At the WC level, InSn2N in P63/mmc, no. 194 shows a mean atomic volume of 20.8 Å³ per atom.

According to GFN1-xTB (tight binding), 27R-carborundum in R3m, no. 160 (uniaxial strain ∥ [0001]: +4.5%) has a computed band-gap energy of 2.20 eV. In experiments on unstrained SiC (phase not stated), the band gap is 3.23 eV (one of several polytypes).

At the GGA-PBEsol level, Au2CuInSn4 in Pmn21, no. 31 (at p = 0.5 GPa) shows a lattice constant a of 4.427 Å, a cell length b of 10.72 Å, a c of 7.679 Å, a mass density of 9.541 g/cm^3, a ⟨dNN⟩ of 2.725 Å and a d_min(Sn–first shell) of 2.758 Å.

At the GGA-PBEsol level, stishovite (silicon dioxide) in P42/mnm, no. 136 shows a mean atomic volume of 8.0 Å³ per atom. Experiment gives it a volume of 7.77 Å³/atom (300 K, diffraction).

According to PET-OMat-S (machine-learned potential), rutile stannic oxide in P42/mnm, no. 136 (remark: without LO-TO splitting) has a maximum zone-center phonon frequency (no LO-TO splitting) of 705 cm^-1. Experiment gives it a highest zone-centre phonon of 777 cm⁻¹ (rutile, single crystal, B2g mode).

According to PBE+D3(BJ), As2Te2S in R3m has a conduction-band effective mass of 0.08 m_e.

According to LDA, an isolated sheet of ZnPbCl6 has an electron affinity (EA) of 6.43 eV.

At the r²SCAN+D3(BJ) level, In2Al2N3Sb in P3m1 (-1% biaxial strain in the (0001) plane) shows a lattice strain Δd/d0 of the (0001) planes of 0.289 %.